First-principles data

The (100) facet of TiCuAl$_{2}$ in Pmn2$_{1}$, no. 31 (d$_{slab}$ = 8.2 Å) was studied in GGA-PBEsol, where its calculated band gap equals 0.00 eV.

The (10-10) facet of ZnO (d$_{slab}$ = 5.6 Å) was studied in GGA-PBEsol, where its calculated band gap equals 1.28 eV. In the lab, bulk ZnO (wurtzite, P63mc) shows a band gap of 3.2 eV.

The (110) facet of B2 MgAg (d$_{slab}$ = 13.9 Å) was studied in GGA-PBEsol, where its calculated band gap equals 0.00 eV. Experimentally, bulk MgAg (Pm-3m) has a band gap of 0 eV (metallic, no gap).

ordered PbZr$_{0.5}$Ti$_{0.5}$O$_{3}$ in Amm2, no. 38 was studied in LDA, where its calculated band gap equals 2.21 eV.

The (10-10) facet of ScInGa$_{2}$O$_{6}$ in P-3m1, no. 164 (d$_{slab}$ = 11.5 Å) was studied in PBE+rVV10L, where its calculated band gap equals 1.88 eV.

Within HSE06@PBE, a 2D form of ordered GeS$_{0.25}$Se$_{0.25}$Te$_{0.5}$ in Pm, no. 6 (layer count 1) is found to have a calculated band gap of 0.81 eV.

Within LDA, TiSSe in R3m, no. 160 is found to have a calculated band gap of 0.00 eV.

Within r²SCAN, the (110) facet of VWGe$_{2}$Si$_{2}$ in P4/mmm, no. 123 (d$_{slab}$ = 9.1 Å) is found to have a calculated band gap of 0.00 eV.

Within HSE06@PBE, Sr2HfZrO6 in I4/m is found to have a calculated band gap of 5.77 eV.

Within PBE+D2, a 2D form of C in R-3m, no. 166 (3 ML) is found to have a calculated band gap of 0.00 eV. Measurements on C (graphene, P6/mmm) find a band gap of 0.0 eV (monolayer).

The (100) facet of Rb$_{5}$Sr$_{2}$Bi$_{3}$ in I4/mmm, no. 139 (d$_{slab}$ = 8.8 Å) was studied in GGA-PBEsol, where its calculated band gap equals 0.00 eV.

Within PBE0@PBE, the (100) facet of RuGeS in Pmn2$_{1}$, no. 31 (d$_{slab}$ = 7.4 Å) is found to have a calculated band gap of 0.43 eV.

ordered In$_{0.5}$Al$_{0.5}$P$_{0.75}$As$_{0.25}$ in Pmm2, no. 25 was studied in HSE06@PBE, where its calculated band gap equals 1.86 eV.

Within AM05, the (10-10) facet of wurtzite BeO in P6$_{3}$mc, no. 186 (d$_{slab}$ = 7.0 Å) is found to have a calculated band gap of 6.12 eV. Measurements on bulk BeO (P63mc) find a band gap of 10.4 eV.

Within rev-vdW-DF2, ordered Sn$_{0.5}$Ge$_{0.5}$S$_{0.25}$Se$_{0.75}$ in Pm, no. 6 is found to have a calculated band gap of 0.57 eV.

B$_{2}$PN in P-4m2, no. 115 was studied in GGA-PBE, where its calculated band gap equals 0.50 eV.

The (110) facet of VAu$_{4}$ in I4/m, no. 87 (d$_{slab}$ = 9.2 Å) was studied in GGA-PBEsol, where its calculated band gap equals 0.00 eV.

In2AlGaN4 in Pm was studied in GW (G0W0 from PBE), where its calculated band gap equals 1.66 eV.

Within HSE06@PBE, a (110) film of InSb (about 12 Å thick, with As for the outermost Sb) is found to have a calculated band gap of 0.87 eV.

Within GGA-PBEsol, the (010) facet of YTlBr$_{4}$ in Cmmm, no. 65 (d$_{slab}$ = 15.7 Å) is found to have a calculated band gap of 2.79 eV.

rhombohedral LaAlO3 in R-3c was studied in GGA-PBE, where its calculated band gap equals 4.06 eV. When LaAlO3 (R-3c) is measured, the band gap is 5.6 eV (single crystal, optical measurement).

ordered Cu$_{3}$Sn$_{0.5}$Si$_{0.25}$Ge$_{0.25}$ in Fmm2, no. 42 was studied in RPBE, where its calculated band gap equals 0.00 eV.

The (110) facet of α′-CoFe (d$_{slab}$ = 4.0 Å) was studied in GGA-PBE, where its calculated band gap equals 0.00 eV. Experimentally, bulk CoFe (phase not stated) has a band gap of 0 eV (metallic, no gap).

A sheet of Pd2Pt2Br7Cl was studied in HSE, where its calculated band gap equals 2.50 eV.

A 2D form of ordered W$_{0.5}$Mo$_{0.5}$Te$_{2}$ was studied in HSE06@PBE, where its calculated band gap equals 1.61 eV.

CdGa$_{2}$Se$_{4}$ in C2, no. 5 was studied in GGA-PBE, where its calculated band gap equals 1.48 eV. In experiments on CdGa2Se4 (I-4), the band gap is 2.43 eV.

The (110) facet of GaP (d$_{slab}$ = 7.8 Å) was studied in PBE0@PBE, where its calculated band gap equals 2.62 eV. Experimentally, bulk GaP (zincblende, F-43m) has a band gap of 2.25 eV (300 K).

Within GGA-PBEsol, CoNiAl in P3m1 is found to have a calculated band gap of 0.00 eV.

ordered GeSe$_{0.75}$S$_{0.25}$ in R3m, no. 160 was studied in GW (G0W0 from PBE), where its calculated band gap equals 0.50 eV. As measured, GeSe0.75S0.25 (alloy, Pnma) has a band gap of 1.27 eV (nanostructure, diffuse reflectance).

The (100) facet of MgSiO$_{3}$ in C2/m, no. 12 (d$_{slab}$ = 15.6 Å) was studied in HSE06@PBE, where its calculated band gap equals 4.94 eV. As measured, bulk MgSiO3 (enstatite, Pbca) has a band gap of 8.8 eV (300 K, normal-incidence specular reflectance).

Within GGA-PBE, CsRbSnCl$_{6}$ in F-43m, no. 216 is found to have a calculated band gap of 2.58 eV.

The (11-20) surface of In2NP in R3m (5.7 Å film) was studied in GGA-PBEsol, where its calculated band gap equals 0.42 eV.